DFT results

Mg3NiRh2 [Cmmm] / DFT (r2SCAN) / volumetric mass density 6.45 g/cm³ / energy above the lowest-energy combination of other phases 14 meV atom⁻¹ / N(EF) 0.47 per eV per atom
YIrO4 [P21/c], (100) surface, slab: large / DFT (r2SCAN) / energy of adsorption of CH3 (r²SCAN meta-GGA) -0.13 eV
Fe2Pt [I41/amd, no. 141] / DFT (r2SCAN) / average vacancy-set energy 1.50 eV
Ti5N2 [C2/c, no. 15] / RPBE (remark: −3.07 eV and −3.35 eV on other faces) / O adsorption energy (RPBE) -3.073 eV
ThRh4B4 [P42/nmc] / DFT (r2SCAN) / formation energy from the elements -0.6 eV/atom
Gd7Ni8AlO16 [P-1, no. 2] / DFT (r2SCAN) / incompressibility 109 GPa
Si19Te8 [R3c, no. 161] / r2SCANh / total magnetic moment per atom 0.0 μ_B/atom
KNaTe [Pnma, no. 62] / hybrid DFT (HSE06) / cell volume per atom 34 A^3/atom [measured: volume 33.78 Å³/atom (diffraction)]
Mg2CdZnS4 [Pmn21], (100) surface / DFT (r2SCAN) / surface energy γ 0.6 J/m²
Mn3Ni12Sb [Im-3m, no. 229], (111) surface plane, slab: large / RPBE / H adsorption energy (RPBE) -0.645 eV / DFT-RPBE CO adsorption energy -1.86 eV / DFT-RPBE adsorption energy of atomic hydrogen minus that of CO 1.22 eV
ordered Cd0.2Zn0.8S [Cmc21, no. 36], (310) surface plane / DFT (r2SCAN) / surface energy γ 0.5 J/m²
YRe2 [P63/mmc], (0001) surface / BEEF-vdW, on RPBE's structures / O adsorption energy (BEEF-vdW) -2.23 eV
Sc4ZrN5 [Immm, no. 71], (105) surface plane / DFT (r2SCAN) / work function Φ 2.4 eV
Y2MgIr2 [Immm, no. 71] / DFT (r2SCAN) / shear modulus μ 37 GPa / modulus of elasticity in tension 100 GPa
MgPt6Al8 [R-3, no. 148], (11-20) surface plane / DFT (r2SCAN) / work function Φ 4.1 eV
LiSb3O4I2 [Amm2, no. 38], (102) surface plane / r2SCAN+rVV10 / surface energy γ 0.5 J/m²